Simulation summary

| Crystal | Space group | System | Functional | Result | observed |
|---|---|---|---|---|---|
| Cd<sub>2</sub>SeS | P-4m2 | - | DFT-PBEsol | lattice parameter a 4.216 Å; c-axis lattice parameter 5.958 Å | - |
| NaMgAs | P4/nmm | substitutional sulfur impurity at the arsenic site, 1 out of 8 | DFT-PBE | lattice parameter a 4.426 Å; c-axis lattice parameter 7.207 Å; doped-site bond distance d<sub>avg</sub>, averaged over the 9 nearest neighbours 3.071 Å; ΔV<sub>atom</sub>/V<sub>atom</sub> 0.530 % | - |
| Sn<sub>4</sub>S<sub>5</sub>Se<sub>3</sub> | P3m1 | substitutional aluminum impurity at the tin site (site 2 of 4), 1 out of 12 | PBE+D3(BJ) | lattice parameter a 3.721 Å; c-axis lattice parameter 23.01 Å; doped-site bond distance d<sub>avg</sub>, averaged over the 6 nearest neighbours 2.467 Å; ΔV<sub>atom</sub>/V<sub>atom</sub> -3.111 % | - |
| Sb<sub>2</sub>SeTe<sub>2</sub> | R3m | - | PBE+D3(BJ) | lattice parameter a 4.194 Å; c-axis lattice parameter 29.04 Å | - |
| MgCd<sub>2</sub>Zn<sub>3</sub>O<sub>6</sub> | Cm | substitutional indium impurity at the cadmium site (site 2 of 2), 1 out of 6 | DFT (r2SCAN) | lattice parameter a 12.39 Å; unit cell dimension b 3.350 Å; c-axis lattice parameter 7.931 Å; doped-site bond distance d<sub>avg</sub>, averaged over the 4 nearest neighbours 2.067 Å; ΔV<sub>atom</sub>/V<sub>atom</sub> 0.338 % | - |
| GeBiSbTe₄ | R3m | - | rev-vdW-DF2 | lattice parameter a 4.326 Å; c-axis lattice parameter 41.17 Å | - |
| stannite Cu<sub>2</sub>HgGeS<sub>4</sub> | I-42m | substitutional nickel impurity at the copper site, 1 out of 8 | DFT-PBEsol | lattice parameter a 5.448 Å; c-axis lattice parameter 10.47 Å; doped-site bond distance d<sub>avg</sub>, averaged over the 4 nearest neighbours 2.201 Å; ΔV<sub>atom</sub>/V<sub>atom</sub> -0.465 % | - |
| In2SeS | P-6m2 | Te substituting for Se, 1 in 8 | PBE+D3(BJ) | lattice parameter a 3.960 Å; c-axis lattice parameter 16.60 Å; doped-site bond distance d<sub>avg</sub>, averaged over the 3 nearest neighbours 2.791 Å; ΔV<sub>atom</sub>/V<sub>atom</sub> 1.405 % | - |
| HfTiGe<sub>2</sub>O<sub>8</sub> | I-4m2 | substitutional antimony impurity at the germanium site (site 1 of 2), 1 out of 4 | DFT-PBE | lattice parameter a 6.553 Å; c-axis lattice parameter 6.665 Å; doped-site bond distance d<sub>avg</sub>, averaged over the 4 nearest neighbours 2.004 Å; ΔV<sub>atom</sub>/V<sub>atom</sub> 5.624 % | - |
| WMo<sub>3</sub>Se<sub>4</sub>Te<sub>4</sub> | P3m1 | substitutional bismuth impurity at the tellurium site (site 2 of 4), 1 out of 12 | rVV10 | lattice parameter a 3.473 Å; c-axis lattice parameter 27.38 Å; doped-site bond distance d<sub>avg</sub>, averaged over the 3 nearest neighbours 2.925 Å; ΔV<sub>atom</sub>/V<sub>atom</sub> -0.104 % | - |
| Sr<sub>2</sub>HfZrO<sub>6</sub> | I4/m | - | DFT (LDA) | lattice parameter a 5.668 Å; c-axis lattice parameter 8.240 Å; crystal density 6.787 g/cm³; average nearest-neighbor distance ⟨d<sub>NN</sub>⟩ 2.156 Å; average nearest-neighbor distance around O (CN = 2) 2.062 Å | - |
| Sc2BC2 | I4/mmm | - | DFT (r2SCAN) | lattice parameter a 3.340 Å; c-axis lattice parameter 10.67 Å | a = 3.326, c = 10.674 Å (diffraction) |
| L-SbOF | - | - | r2SCAN+D3(BJ) | lattice parameter a 8.827 Å; unit cell dimension b 4.065 Å; c-axis lattice parameter 5.366 Å | a = 8.873, b = 4.099, c = 5.483 Å (diffraction, on the paper's own axes) |
| HfMoN2 | P-6m2 | - | DFT-PBEsol | lattice parameter a 2.975 Å; c-axis lattice parameter 5.515 Å; crystal density 11.88 g/cm³; average nearest-neighbor distance ⟨d<sub>NN</sub>⟩ 2.180 Å; smallest interatomic separation 2.156 Å | - |
| MgCd<sub>2</sub>Zn<sub>2</sub>S<sub>5</sub> | R3m | substitutional phosphorus impurity at the sulfur site (site 2 of 5), 1 out of 20 | DFT (r2SCAN) | lattice parameter a 3.971 Å; c-axis lattice parameter 49.53 Å; doped-site bond distance d<sub>avg</sub>, averaged over the 4 nearest neighbours 2.460 Å; ΔV<sub>atom</sub>/V<sub>atom</sub> 0.484 % | - |
| Ga5AlAs6 | P2 | Ge substituting for Ga (site 2 of 3), 1 in 10 | DFT-PBE | lattice parameter a 5.797 Å; unit cell dimension b 5.796 Å; c-axis lattice parameter 9.128 Å; doped-site bond distance d<sub>avg</sub>, averaged over the 4 nearest neighbours 2.535 Å; ΔV<sub>atom</sub>/V<sub>atom</sub> 1.409 % | - |
| Ta4As3P | C2 | Ge substituting for As (site 2 of 2), 1 in 12 | DFT (r2SCAN) | lattice parameter a 4.831 Å; unit cell dimension b 11.63 Å; c-axis lattice parameter 4.827 Å; doped-site bond distance d<sub>avg</sub>, averaged over the 6 nearest neighbours 2.614 Å; ΔV<sub>atom</sub>/V<sub>atom</sub> 0.128 % | - |
| rock-salt ZrN | Fm-3m | F substituting for N, 1 in 16 | DFT-PBE | lattice parameter a 4.604 Å; doped-site bond distance d<sub>avg</sub>, averaged over the 6 nearest neighbours 2.489 Å; ΔV<sub>atom</sub>/V<sub>atom</sub> 1.283 % | - |
| Nb<sub>2</sub>CAs MAX phase | - | substitutional boron impurity at the carbon site, 25% B doping | DFT (r2SCAN) | lattice parameter a 3.355 Å; c-axis lattice parameter 11.89 Å; doped-site bond distance d<sub>avg</sub>, averaged over the 6 nearest neighbours 2.285 Å; ΔV<sub>atom</sub>/V<sub>atom</sub> 0.824 % | - |
| HfNiSi | - | (110) film, about 10 Å thick (on the ordered crystal's own axes) | DFT-PBEsol | lattice parameter a 4.045 Å; unit cell dimension b 5.720 Å; average nearest-neighbor distance ⟨d<sub>NN</sub>⟩ 2.405 Å; vertical height h between the lowest and highest atoms 8.162 Å | - |
| GaAl<sub>2</sub>PAs<sub>2</sub> | Pm | substitutional selenium impurity at the phosphorus site (next to 3 Al and 1 Ga), 1 out of 4 | DFT-PBE | lattice parameter a 6.974 Å; unit cell dimension b 4.042 Å; c-axis lattice parameter 9.835 Å; doped-site bond distance d<sub>avg</sub>, averaged over the 4 nearest neighbours 2.588 Å; ΔV<sub>atom</sub>/V<sub>atom</sub> 1.998 % | - |
| HfSnS<sub>2</sub>Se<sub>2</sub> | P3m1 | substitutional antimony impurity at the sulfur site (next to 3 Hf), 1 out of 8 | r2SCAN+D3(BJ) | lattice parameter a 3.738 Å; c-axis lattice parameter 12.01 Å; doped-site bond distance d<sub>avg</sub>, averaged over the 3 nearest neighbours 2.882 Å; ΔV<sub>atom</sub>/V<sub>atom</sub> 0.070 % | - |
| Cd<sub>6</sub>SSe<sub>5</sub> | Cm | substitutional chlorine impurity at the selenium site (site 2 of 5), 20% Cl doping | DFT (r2SCAN) | lattice parameter a 22.60 Å; unit cell dimension b 4.384 Å; c-axis lattice parameter 7.041 Å; doped-site bond distance d<sub>avg</sub>, averaged over the 4 nearest neighbours 2.767 Å; ΔV<sub>atom</sub>/V<sub>atom</sub> 2.634 % | - |
| NbSiC<sub>2</sub> | R3m | - | DFT-PBEsol | lattice parameter a 3.185 Å; c-axis lattice parameter 16.59 Å; crystal density 4.957 g/cm³; average nearest-neighbor distance ⟨d<sub>NN</sub>⟩ 1.954 Å; smallest interatomic separation 1.915 Å | - |
| Ge3Sn | P-3m1 | In substituting for Sn, 1 in 8 | DFT-PBEsol | lattice parameter a 4.154 Å; c-axis lattice parameter 13.73 Å; doped-site bond distance d<sub>avg</sub>, averaged over the 4 nearest neighbours 2.620 Å; ΔV<sub>atom</sub>/V<sub>atom</sub> -0.215 % | - |
| Fe<sub>3</sub>CoNi<sub>2</sub> | Pmmm | - | DFT-PBE | lattice parameter a 2.523 Å; unit cell dimension b 3.539 Å; c-axis lattice parameter 7.621 Å | - |
| 2H-AlP | - | substitutional tellurium impurity at the phosphorus site, 4.17% Te doping | DFT (r2SCAN) | lattice parameter a 3.891 Å; c-axis lattice parameter 6.358 Å; doped-site bond distance d<sub>avg</sub>, averaged over the 4 nearest neighbours 2.666 Å; ΔV<sub>atom</sub>/V<sub>atom</sub> 1.366 % | - |
| luzonite-type InGa3P4 | P-43m | Si substituting for P, 25% Si | DFT-PBE | lattice parameter a 5.654 Å; doped-site bond distance d<sub>avg</sub>, averaged over the 4 nearest neighbours 2.459 Å; ΔV<sub>atom</sub>/V<sub>atom</sub> 1.960 % | - |
| HfZr<sub>2</sub>CN<sub>2</sub> | P3m1 | - | DFT-PBE | lattice parameter a 3.267 Å; c-axis lattice parameter 7.984 Å | - |
| KBiF6 | Ia-3 | - | DFT-PBE | lattice parameter a 10.64 Å | a = 10.34 Å (diffraction) |
| Sb<sub>2</sub>STe<sub>2</sub> | P1 | substitutional germanium impurity at the antimony site (site 4 of 6), 1 out of 12 | PBE+D3(BJ) | lattice parameter a 4.090 Å; unit cell dimension b 10.09 Å; c-axis lattice parameter 10.92 Å; mean separation between the doped site and its nearest neighbour (NN) 2.459 Å; ΔV<sub>atom</sub>/V<sub>atom</sub> -1.757 % | - |
| NbSnS<sub>4</sub> | P2/m | - | PBE+D3(BJ) | lattice parameter a 5.588 Å; unit cell dimension b 3.498 Å; c-axis lattice parameter 6.452 Å; crystal density 4.475 g/cm³; average nearest-neighbor distance ⟨d<sub>NN</sub>⟩ 2.492 Å; lattice angle β of the conventional cell 90.74 degrees | - |